{"compound": "ilmenite iron(II) titanate", "method": "rev-vdW-DF2", "lattice constant a [Å]": 5.055, "lattice constant c [Å]": 13.959, "measured": "a = 5.09, c = 14.06 Å (E2_2)"}
{"compound": "monoclinic EuKPSe4", "space_group": "P21/m, #11", "method": "B3LYP", "lattice constant a [Å]": 7.170, "lattice constant b [Å]": 7.223, "lattice constant c [Å]": 9.329, "cell angle β [degrees]": 106.04, "measured": "a = 6.847, b = 6.952, c = 9.044 Å (crystal structure refinement, on the paper's own axes)"}
{"compound": "Ti2AlC MAX phase", "space_group": "P63/mmc", "method": "BLYP", "lattice constant a [Å]": 3.109, "lattice constant c [Å]": 13.815, "measured": "a = 3.04 Å (Cr2AlC type)"}
{"compound": "orthorhombic barium iodide", "method": "PBE0", "lattice constant a [Å]": 8.927, "lattice constant b [Å]": 5.403, "lattice constant c [Å]": 10.773, "measured": "a = 8.922, b = 5.304, c = 10.695 Å (diffraction, on the paper's own axes)"}
{"compound": "trigonal ZrSeS", "space_group": "P3m1, #156", "method": "DFT-HSE06", "lattice constant a [Å]": 3.736, "lattice constant c [Å]": 6.802}
{"compound": "defect chalcopyrite ZnGa2S4", "space_group": "I-4", "method": "DFT-r2SCAN", "lattice constant a [Å]": 5.311, "lattice constant c [Å]": 10.399, "measured": "a = 5.274, c = 10.44 Å (defect chalcopyrite, 298 K, structure assignment uncertain)"}
{"compound": "orthorhombic molybdenum diiodide", "space_group": "Cmce, #64", "method": "r2SCAN+rVV10", "lattice constant a [Å]": 15.826, "lattice constant b [Å]": 12.637, "lattice constant c [Å]": 12.634, "measured": "a = 15.803, b = 12.562, c = 12.562 Å (diffraction, on the paper's own axes)"}
{"compound": "β-AuTi3", "method": "RPBE", "lattice constant a [Å]": 5.154, "measured": "a = 5.096 Å (A15, X-ray diffraction)"}
{"compound": "BaGa4Se7", "space_group": "Pc", "method": "revPBE+D3", "lattice constant a [Å]": 7.617, "lattice constant b [Å]": 6.485, "lattice constant c [Å]": 14.589, "cell angle β [degrees]": 121.19, "measured": "a = 7.625, b = 6.511, c = 14.702 Å (X-ray diffraction, on the paper's own axes)"}
{"compound": "HgCdSBr", "space_group": "Cmmm", "method": "MS2", "lattice constant a [Å]": 9.660, "lattice constant b [Å]": 16.750, "lattice constant c [Å]": 5.425}
{"compound": "ErFeO3 orthoferrite", "method": "r2SCAN+D3", "lattice constant a [Å]": 5.565, "lattice constant b [Å]": 7.532, "lattice constant c [Å]": 5.197, "measured": "a = 5.593, b = 7.602, c = 5.269 Å (295 K, powder XRD, on the paper's own axes)"}
{"compound": "orthorhombic terbium orthoferrite", "space_group": "Pnma, #62", "method": "PBE+D3", "lattice constant a [Å]": 5.646, "lattice constant b [Å]": 7.597, "lattice constant c [Å]": 5.272, "measured": "a = 5.598, b = 7.642, c = 5.329 Å (powder XRD, on the paper's own axes)"}
{"compound": "tetragonal chromium boride Cr5B3", "space_group": "I4/mcm, #140", "method": "PBE0", "lattice constant a [Å]": 5.429, "lattice constant c [Å]": 10.078, "measured": "a = 5.473, c = 10.079 Å (single crystal, 294 K, single-crystal X-ray diffraction)"}
{"compound": "tetragonal Nb-Ga compound Nb5Ga3", "space_group": "I4/mcm, #140", "method": "SCAN", "lattice constant a [Å]": 10.307, "lattice constant c [Å]": 5.029, "measured": "a = 10.301, c = 5.06 Å (diffraction structure refinement)"}
{"compound": "C14 Laves phase Fe2Nb", "method": "vdW-DF2", "lattice constant a [Å]": 4.884, "lattice constant c [Å]": 8.076, "measured": "a = 4.83, c = 7.88 Å (C14 (MgZn2 type))"}
{"compound": "CrS", "space_group": "C2/c", "method": "DFT-HSE06", "lattice constant a [Å]": 3.937, "lattice constant b [Å]": 5.896, "lattice constant c [Å]": 6.190, "cell angle β [degrees]": 103.90}
{"compound": "hexagonal La-Os compound LaOs2", "space_group": "P63/mmc, #194", "method": "r2SCAN0", "lattice constant a [Å]": 5.269, "lattice constant c [Å]": 9.446, "measured": "a = 5.419, c = 9.083 Å (MgZn2 type (C14))"}
{"compound": "YCd4O(BO3)3", "space_group": "Cm", "method": "DFT-r2SCAN", "lattice constant a [Å]": 7.927, "lattice constant b [Å]": 15.732, "lattice constant c [Å]": 3.489, "cell angle β [degrees]": 99.97}
{"compound": "orthorhombic LaFeO3", "space_group": "Pnma", "method": "vdW-DF3-opt2", "lattice constant a [Å]": 5.417, "lattice constant b [Å]": 7.676, "lattice constant c [Å]": 5.467, "measured": "a = 5.566, b = 7.854, c = 5.554 Å (orthorhombic perovskite, ceramic, 300 K, Pnma setting, powder XRD, on the paper's own axes)"}
{"compound": "D022 tantalum trialuminide", "method": "r2SCANh", "lattice constant a [Å]": 3.829, "lattice constant c [Å]": 8.498, "measured": "a = 3.842, c = 8.553 Å (diffraction)"}
{"compound": "cubic bismuth titanium oxide Bi12TiO20", "space_group": "I23, #197", "method": "HSE06+D3", "lattice constant a [Å]": 10.058, "measured": "a = 10.176 Å (γ, bcc sillenite)"}
{"compound": "cubic thallium iodide", "method": "rVV10", "lattice constant a [Å]": 4.241, "measured": "a = 4.18 Å (CsCl type)"}
{"compound": "Cs3Cu2I5", "space_group": "Pnma", "method": "rVV10", "lattice constant a [Å]": 10.149, "lattice constant b [Å]": 11.629, "lattice constant c [Å]": 14.182, "measured": "a = 10.147, b = 11.675, c = 14.386 Å (diffraction, on the paper's own axes)"}
{"compound": "orthoferrite YbFeO3", "space_group": "Pnma", "method": "RPBE", "lattice constant a [Å]": 5.743, "lattice constant b [Å]": 7.540, "lattice constant c [Å]": 5.318, "measured": "a = 5.557, b = 7.57, c = 5.231 Å (powder XRD, on the paper's own axes)"}